First-principles data

DFT-PBEsol run on Pd2PtH2 (No. 119) finished: cell volume per atom = 10.3 Å³/atom
DFT-PBE run on AlSF (P-6m2) finished: cell volume per atom = 17.3 Å³/atom
r²SCAN+rVV10 run on K2NbO3Cl (Aem2) finished: cell volume per atom = 16.9 Å³/atom
DFT-HSE06 run on TlAsO3 (No. 148) finished: cell volume per atom = 18.3 Å³/atom
r²SCAN+rVV10 run on Li2BeF4 (I4/m) finished: cell volume per atom = 13.6 Å³/atom; vs measured: Li2BeF4 (R-3): volume = 10.82 Å³/atom (diffraction)
r²SCAN+rVV10 run on Cs2PdAs2 (Cmcm) finished: cell volume per atom = 33.1 Å³/atom
DFT-r2SCAN run on CsY3Zn4Te2 (No. 187) finished: cell volume per atom = 27.7 Å³/atom
DFT-r2SCAN run on MgTiN2 (No. 166) finished: cell volume per atom = 9.8 Å³/atom